[DFT-r2SCAN] trigonal Al1 Ga1 N1 P1 in P3m1: E_form = -0.49 eV per atom
[PW91] CrMnSeTe in P3m1 (remark: doubtful: it includes the strain energy of another functional's geometry): E_form = 0.12 eV per atom
[LAK] rhombohedral Al1 Be2 Ga1 Ir4 in R-3m (remark: doubtful: it includes the strain energy of another functional's geometry): E_form = -0.69 eV per atom
[DFT-PBE] orthorhombic Cd1 S2 Te1 Zn2 in Imm2: E_form = -0.59 eV per atom
[r²SCAN+rVV10] monoclinic Ba1 O5 Zr2 in C2/m (remark: doubtful: it includes the strain energy of another functional's geometry): E_form = -3.65 eV per atom
[PET-OMat-S (machine-learned potential)] orthorhombic Si3 Ta2 W1 in Cmcm: E_form = 0.14 eV per atom
[DFT-PBE] monoclinic Nb2 O8 Ta1 Ti1 in Pm: E_form = -2.70 eV per atom
[DFT-PBE] fcc scandium dihydride (remark: doubtful: it includes the strain energy of another functional's geometry): E_form = -0.70 eV per atom; vs observed: formation enthalpy = -208 kJ/mol
[DFT (LDA)] orthorhombic Al1 Au1 in Cmmm: E_form = -0.33 eV per atom; vs observed: Al1 Au1 (β): formation enthalpy = -77.4 kJ/mol
[DFT (LDA)] rhombohedral PbSiF6 (lead hexafluorosilicate) in R-3: E_form = -3.18 eV per atom
[WC] rhombohedral Sn1 Zn5 in R32 (remark: doubtful: it includes the strain energy of another functional's geometry): E_form = 0.11 eV per atom
[TPSS] trigonal C2 Pb3 Si3 in P3m1 (remark: doubtful: it includes the strain energy of another functional's geometry): E_form = 1.54 eV per atom
[DFT-PBE] rhombohedral LiFePO4 (LFP) in R-3 (remark: not the ground state): E_form = -1.89 eV per atom; vs observed: LiFePO4 (Pnma): formation enthalpy = -1616 kJ/mol (high-temperature drop calorimetry)
[PBE+U] rhombohedral Gd3 O6 Y1 in R-3: E_form = -3.90 eV per atom
[PET-MAD-S 1.6 (machine-learned potential)] orthorhombic Ba1 Cd2 S3 in Cmmm: E_form = -1.16 eV per atom
[DFT (LDA)] orthorhombic Ba1 O6 Sn1 Sr1 Zr1 in Pmmm (remark: doubtful: it includes the strain energy of another functional's geometry): E_form = -3.17 eV per atom